Within r²SCAN, Si3Ge5 (space group Cm) is found to have an atomic volume of 22 Å³/atom.
MgZnO2 (space group P3m1, No. 156) (-2% equibiaxial strain in (10-10)) was studied in GGA-PBE, where its lowest ω_opt(Γ) (< 0 if imaginary) equals 126.2 cm-1, its average ε∞ equals 3.752 and its long-wavelength index of refraction (isotropic average) equals 1.937.
Within GGA-PBEsol, LaSi2NbO8 (space group I-4m2) (+0.8% biaxial strain in the (100) plane) is found to have a unit-cell edge length c of 6.034 Å, a volumetric mass density of 4.826 g/cm³, a mean nearest-neighbour (NN) spacing of 1.748 Å, a shortest Si–X distance (X in the first shell) of 1.640 Å, a maximum first-shell Si–neighbour separation r_max of 1.667 Å and a lattice strain Δd/d0 of the (100) planes of -0.405 %.
Within PET-OMat-S (machine-learned potential), SnGe2Se3 (space group Immm) is found to have a formation energy of -0.3 eV/atom.
SnSiGe2 (space group P3m1, No. 156) (uniaxial strain ∥ [11-20]: -1.2%) was studied in GFN1-xTB (tight binding), where its atomic volume equals 25 Å³/atom.
Ga3AlAs4 (space group P-4m2, No. 115) (+1% equibiaxial strain in (001)) was studied in GGA-PBE, where its lowest ω_opt(Γ) (< 0 if imaginary) equals 66.44 cm-1.
Within BLYP, In2AlP2As (space group P3m1, No. 156) is found to have a ΘD (elastic) of 311.2 K.
HfPtS4 (space group P2/m, No. 10) (-2.4% equibiaxial strain in (100)) was studied in PBE+D3(BJ) (remark: doubtful), where its average ε∞ equals 13.00 and its long-wavelength index of refraction (isotropic average) equals 3.606.
Within MACE-MPA-0 (machine-learned potential), α-cesium lead tribromide is found to have an atomic volume of 43 Å³/atom. Measurements on CsPbBr3 (Pm-3m) find a volume of 40.45 Å³/atom (diffraction).
HfAs (space group Fm-3m, No. 225) was studied in r²SCAN, where its calculated bandgap energy equals 0.0 eV.
Within GGA-PBE, AuCuSn2 (space group Pnnm) (+3% biaxial strain in the (100) plane) is found to have an atomic volume of 23 Å³/atom.
LiLaTi2O6 (space group I-42m, No. 121) was studied in GGA-PBEsol, where its atomic volume equals 11 Å³/atom.
Within GGA-PBEsol, RuAl2Co (space group Fm-3m) is found to have a lattice parameter along the a axis of 5.812 Å, a volumetric mass density of 7.238 g/cm³, a mean nearest-neighbour (NN) spacing of 2.517 Å, a shortest Al–X distance (X in the first shell) of 2.517 Å and a maximum first-shell Al–neighbour separation r_max of 2.517 Å.
Au7Ag3Sn2Bi3 (space group P3m1, No. 156) (external pressure of 1.5 GPa) was studied in GGA-PBE, where its atomic volume equals 23 Å³/atom.
In2PbHfO4 (space group P-3m1) was studied in GGA-PBEsol, where its volumetric mass density equals 6.921 g/cm³, its mean nearest-neighbour (NN) spacing equals 2.139 Å, its lattice parameter along the a axis equals 3.308 Å, its unit-cell edge length c equals 17.20 Å and its mean distance d_avg of the 2 nearest atoms from the In site equals 2.700 Å.
CoPt3Al6 (space group P3m1) (+0.8% biaxial strain in the (0001) plane) was studied in GGA-PBEsol, where its lattice strain Δd/d0 of the (0001) planes equals -0.543 %.
SnGeSi4 (space group C222, No. 21) was studied in PET-MAD-S 1.6 (machine-learned potential), where its atomic volume equals 23 Å³/atom.
MgZnIn4O8 (space group F-43m) was studied in GGA-PBEsol, where its formation energy equals -1.8 eV/atom.
Ge2BiSb3Se8 (space group C222, No. 21) was studied in optB88-vdW, where its atomic volume equals 28 Å³/atom.
Ru5Si3 (space group Pbam, No. 55) was studied in LDA, where its lattice parameter along the a axis equals 5.184 Å, its b equals 9.729 Å, its unit-cell edge length c equals 3.995 Å, its volumetric mass density equals 9.719 g/cm³, its mean nearest-neighbour (NN) spacing equals 2.411 Å and its shortest Si–X distance (X in the first shell) equals 2.359 Å.
Within r2SCAN+rVV10, Bi2CoAlO6 (space group Pmm2, No. 25) (remark: not the ground state) is found to have a maximum spin magnetic moment on a single atom of 2.977 Bohr magnetons.
Within r²SCAN, AgZr2 (space group I4/mmm, No. 139) is found to have a lowest ω_opt(Γ) (< 0 if imaginary) of 115.9 cm-1.
Within PET-OMat-S (machine-learned potential), TaSiC2 (space group P3m1) is found to have an atomic volume of 12 Å³/atom.
InGa2AlSb4 (space group R3m) (-1.5% biaxial strain in the (0001) plane) was studied in r²SCAN, where its lattice strain Δd/d0 of the (0001) planes equals 0.764 %.